First-principles data

We ran HSE06+D3 on InSiS3 (space group P-31m) (-0.5% biaxial strain in the (0001) plane) and found that its volume per atom is 22.0 Å³ per atom.
We ran r²SCAN on intermetallic NiPt2Au9 (space group C2/m) (biaxial ε_∥ = +1.5%, (001) plane) and found that its volume per atom is 16.7 Å³ per atom.
We ran PET-OMAD-S (machine-learned potential) on SrZn5 (space group F-43m) and found that its volume per atom is 18.1 Å³ per atom. Measurements on SrZn5 (Pnma) find a volume of 19.59 Å³/atom (diffraction).
When Sb2BiPTe2Se4 (space group Cm) is calculated with DFT-LDA, the volume per atom is 27.1 Å³ per atom.
We ran r²SCAN on the aluminum indium nitride AlInN2 (space group P-4m2) (uniaxially strained by +1% along [100]) and found that its volume per atom is 12.8 Å³ per atom.
When double perovskite strontium aluminum niobate (biaxial ε_∥ = +0.5%, (110) plane) is calculated with r²SCAN, the volume per atom is 11.9 Å³ per atom.
We ran GGA-PBEsol on Ag2HgSiS3Se (space group Cm) and found that its volume per atom is 22.4 Å³ per atom.
We ran OFR2 on intermetallic Mo6RuAl (space group Pm-3) and found that its volume per atom is 15.1 Å³ per atom.
We ran HSE on Ag2ZnTiS4 (space group I-4) and found that its volume per atom is 22.0 Å³ per atom.
We ran DFT-LDA on Al3PAs2 (space group P3m1) and found that its volume per atom is 21.6 Å³ per atom.
When HfPdGeSi (space group Pmn2_1) is calculated with HSE, the volume per atom is 17.3 Å³ per atom.
We ran GGA-PBEsol on the indium gallium aluminum arsenide In3Ga3AlAs7 (space group R3m) and found that its volume per atom is 25.0 Å³ per atom.
We ran r²SCAN on HfGeN2O (space group I4mm) and found that its volume per atom is 15.2 Å³ per atom.
When Cs5K3S2Se2 (space group Cm) is calculated with r²SCAN, the volume per atom is 43.6 Å³ per atom.
We ran Stillinger-Weber (force field) on Cd2Zn4SeS5 (space group P1) (uniaxially strained by +2% along [001]) and found that its volume per atom is 22.1 Å³ per atom.
When MnP-type zirconium monotelluride (space group Pnma) is calculated with DFT-LDA, the volume per atom is 23.5 Å³ per atom. As measured, it has a volume of 24.20 Å³/atom (293 K, diffraction).
We ran rev-vdW-DF2 on rhombohedral bismuth telluride (uniaxially strained by +1.5% along [11-20]) and found that its volume per atom is 36.2 Å³ per atom. Experiment gives unstrained Bi2Te3 (R-3m) a volume of 33.87 Å³/atom (diffraction).
We ran r²SCAN on the manganese iron silicide MnFeSi8 (space group Cmmm) and found that its volume per atom is 14.4 Å³ per atom.
When the zirconium titanium lead oxide ZrTiPbO2 (space group Cmcm) is calculated with HSE (remark: doubtful: the cell isn't fully relaxed), the volume per atom is 15.9 Å³ per atom.
When intermetallic Hf2Ti2Ru (space group R-3m) is calculated with HSE, the volume per atom is 18.1 Å³ per atom.
When AuInSTe (space group Cc) is calculated with r²SCAN+SOC, the volume per atom is 29.6 Å³ per atom.
When the barium tin oxide BaSn2O3 (space group Imma) is calculated with SevenNet-l3i5 (machine-learned potential) (remark: doubtful: it relaxed to a cell whose proportions differ from the given one's by over 8%), the volume per atom is 23.0 Å³ per atom.
We ran r²SCAN+SOC on Sn5GeSi3C (space group Cm) (under 1.5 GPa pressure) and found that its volume per atom is 24.4 Å³ per atom.
When the copper zinc gallium telluride CuZn2GaTe4 (space group I-42m) (biaxial ε_∥ = -0.8%, (100) plane) is calculated with Hartree-Fock, the volume per atom is 31.5 Å³ per atom.
When germanium diselenide (space group Pbcn) is calculated with HSE, the volume per atom is 24.4 Å³ per atom.
We ran HSE on intermetallic Nb4Ru (space group R-3m) and found that its volume per atom is 16.7 Å³ per atom.
When BSiGeP (space group Cc) is calculated with MS-PBEl, the volume per atom is 16.1 Å³ per atom.
We ran r²SCAN+SOC on Li4CuNCl2 (space group Immm) and found that its volume per atom is 15.6 Å³ per atom.
When the potassium sodium antimonide KNa2Sb (space group Fm-3m) is calculated with HSE12, the volume per atom is 28.7 Å³ per atom.
When beta-germanium nitride (space group P6_3/m) (under 10 GPa pressure) is calculated with r²SCAN, the volume per atom is 11.8 Å³ per atom.
When Sc3GaSi2 (space group Immm) is calculated with GGA-PBEsol, the volume per atom is 18.1 Å³ per atom.
We ran HSE on calcium peroxide (space group Immm) and found that its volume per atom is 12.8 Å³ per atom.